Calculated properties

With r²SCAN, we obtain for Zr₆Tl₂O (Fm3̄m) a volume of 20.3 Å³/atom.
With r²SCAN, we obtain for Bi₃Te₂S (P3̄m1) a volume of 33.6 Å³/atom.
With r²SCAN0, we obtain for Sc₈TiSi₇O₂₈ (Cm) (spin-restricted) a volume of 11.5 Å³/atom.
Calculations on LaAu₃Zn₂ (Cmcm) with r²SCAN yield a volume of 20.2 Å³/atom.
Calculations on Cu₇InP₁₆ (P1) with r²SCAN yield a volume of 17.4 Å³/atom.
Calculations on Zr3AlN (Cmcm) with PBEsol yield a volume of 17.1 Å³/atom.
With PBEsol, we obtain for beta-DyAl₃ a volume of 18.8 Å³/atom.
Calculations on Co₇Si₁₆As (Fm3̄m) with r²SCAN yield a volume of 13.0 Å³/atom.
Calculations on ordered ZnSn₀.₅Si₀.₅N₂ (Pmn2₁) with HSE06 yield a volume of 11.7 Å³/atom.
With r²SCAN, we obtain for CuAu-ordered GaAs₀.₅P₀.₅ a volume of 21.4 Å³/atom.
Calculations on CaNi₃RhC (P6/mmm) with r²SCAN+rVV10 yield a volume of 12.5 Å³/atom.
With r²SCAN, we obtain for ErAgSn (P6₃mc) a volume of 23.2 Å³/atom.
Calculations on body-centered cubic gold with r²SCAN yield a volume of 17.6 Å³/atom. As measured, Au (Fm-3m) has a volume of 16.88 Å³/atom (293 K, diffraction).
With r²SCAN, we obtain for HfTa₃N₆ (P2₁/m) a volume of 10.2 Å³/atom.
With r²SCAN+rVV10, we obtain for alpha-BFO a volume of 12.2 Å³/atom. Measurements on it find a volume of 12.47 Å³/atom (295 K, diffraction).
Calculations on ordered ScCu₂Ga₀.₉₃₇₅Al₀.₀₆₂₅ (Im3̄m) (spin-restricted) with r²SCAN yield a volume of 14.4 Å³/atom.
With r²SCAN, we obtain for Ag₈Al₇TaO₁₆ (P3̄m1) a volume of 11.7 Å³/atom.
With HSE06, we obtain for silver zinc tin sulfide (I4̄) a volume of 23.3 Å³/atom.
With r²SCAN, we obtain for Zr5Si4 (P21/c) (no spin) a volume of 18.5 Å³/atom.
With r²SCAN, we obtain for La₂BiTe (R3̄m) a volume of 35.6 Å³/atom.
With r²SCAN+rVV10, we obtain for Sr₃Ga₂O₆ (I4/mmm) a volume of 13.5 Å³/atom.
With r²SCAN+U, we obtain for Ca7CuV8O16 (C2/m) a volume of 11.4 Å³/atom.
Calculations on V3WO4(PO4)4 (P2) with r²SCAN+rVV10 yield a volume of 11.0 Å³/atom.
With r²SCAN, we obtain for Ba3MgNb2O9 (P63/mmc) a volume of 14.2 Å³/atom. Experimentally, Ba3MgNb2O9 (P-3m1) has a volume of 13.64 Å³/atom (diffraction).